Simulation summary

## YCoB2 [#62]
r2SCAN results
E_form: -0.49 eV per atom

## CaMoN2 [#160]
HSE06 results
computed lowest direct bandgap: 1.92 eV

## Ca(BH4)2 [P42/m]
HSE06 results
computed lowest direct bandgap: 6.80 eV
ρ_calc: 1.13 g/cm³
energy relative to competing phases: 11 meV/atom
observed: Ca(BH4)2 (phase not stated): density 1.069 g/cm³

## MnBr2 [Pnnm]
r2SCAN+rVV10 results
computed lowest direct bandgap: 2.67 eV
observed: MnBr2 (P-3m1): band gap 4.4 eV (film, 1 layer, 1.7 K, scanning tunnelling spectroscopy)